Computed values

AlB₂N₃ (#8), [010], [100] shear strain component = +3.6% / rev-vdW-DF2 / calculated Eg^dir 3.261 eV
rock salt cobalt monohydride / HSE06 / maximum local spin moment 1.611 μB; vs measured: ordered moment = 1.3 μB (powder, for Co)
ilmenite-type zinc metastannate (#148) / PBE+D3(BJ) / average volume per atom 11.8 Å³/atom
molybdenum sulfide selenide (#12), ε_biax = -2% in the (100) plane / PBE+D3(BJ) / average volume per atom 18.0 Å³/atom
Cr₃TiO₆ (#146) / PBEsol / lattice parameter along the a axis 4.885 angstrom / unit-cell parameter c 13.82 angstrom / theoretical density 5.230 g cm⁻³ / mean distance to the closest neighbouring atom 1.948 angstrom
NaLaZr2O6 (Imm2) / SevenNet-0 (machine-learned potential) / relative energy E_rel (reference: Cm structure) -30.17 meV/atom
GeGa3SbSe7 (P3m1) / PBE / average DOS within approximately ±0.4 eV of the Fermi level 0.190 states/eV per atom
half-Heusler CuMgSb / PBEsol / lowest zone-center optical phonon frequency (negative if imaginary) 165.5 cm-1